IrPtRh₄Ni₂Al₈ (Imm2), -1.5% uniaxial strain along [001] | BLYP | computed band gap 0.00 eV
RuNi₅ (Amm2) | LDA | computed band gap 0.00 eV
lanthanum iron oxide (R3̄c), spins up-up-down-down | LDA | computed band gap 0.00 eV
WIr (Cmmm), +4.5% shear strain between [001] and [100] | r2SCAN | computed band gap 0.00 eV
BaBiCuSe₃ (Cmcm) | r2SCAN | computed band gap 1.42 eV
FeSi-type RuGe | HSE06 (remark: doubtful) | computed band gap 0.58 eV [experimental value: band gap = 0.15 eV (B20 cubic, ceramic, electrical resistivity)]
Cd₆S₂Se₃Te (Cm), +1.6% biaxial strain in the (001) plane, other dimensions held | GW (G₀W₀@r²SCAN) | computed band gap 1.25 eV
LiCo2IO6 (R3), +1.5% biaxial strain in the (10-10) plane | BEEF-vdW | computed band gap 0.27 eV
zirconium(IV) molybdate (P3̄m1), +1% uniaxial strain along [1-100] | rev-vdW-DF2 | computed band gap 3.10 eV
Sc6In2N (Fm-3m), -1.5% biaxial strain in the (111) plane | rSCAN | computed band gap 0.00 eV
Nb₂PtAl₃ (R3̄m) | HSEsol+SOC | computed band gap 0.00 eV
Ag6SO6 (R-3) | HSE06 | computed band gap 1.01 eV
Bi₃GaS₃Te₃ (Pm), -1.2% biaxial strain in the (001) plane | HSE06 | computed band gap 1.10 eV
indium(II) selenide (Pnnm) | PBEsol | computed band gap 0.24 eV [experimental value: InSe (phase not stated): band gap = 1.3 eV (298 K, direct, bulk)]
C₁₁H₁₇NO₃ (P1), at 2 GPa | HSE06+D3(BJ) | computed band gap 5.81 eV
C10H12As2O4 (P-1) | r²SCAN+D3(BJ) | computed band gap 4.13 eV